Compound  Symmetry  System  Method  Remark  Magnetization M [μB/atom]  experimental value
monoclinic bismuth manganese trioxide  C2/c  in the ferromagnetic phase  DFT-r2SCAN  -  0.80  BiMnO3 (monoclinic distorted perovskite, C2/c): saturation moment per atom 0.72 μB (ceramic, 5 K, magnetometry)
γ′-trinickel aluminide  Pm-3m  under uniaxial strain of +1.6% in the [111] direction  AM05  doubtful: the run may have ended in a false, metastable or unconverged electronic or spin state  0.07  unstrained Ni3Al (L12, Pm-3m): saturation moment per atom 0.0575 μB
UAs  P63/mmc  started as wurtzite  mTASK  -  1.50  -
MgMnF6  P312  -  MN12-SX  -  0.38  -
RbRuO2  C2/c  at 1.5 GPa  DFT-r2SCAN  -  0.25  -
MnFeGe2 (manganese iron germanide)  P4/mmm  P4/mmm configuration, 67% heteroatomic pairs  DFT-r2SCAN  -  0.87  -
VCo intermetallic  P4/nmm  -  DFT (LDA)  -  0.36  -
MnTiSb2 (manganese titanium antimonide)  P-3m1  -  AM05  -  0.97  -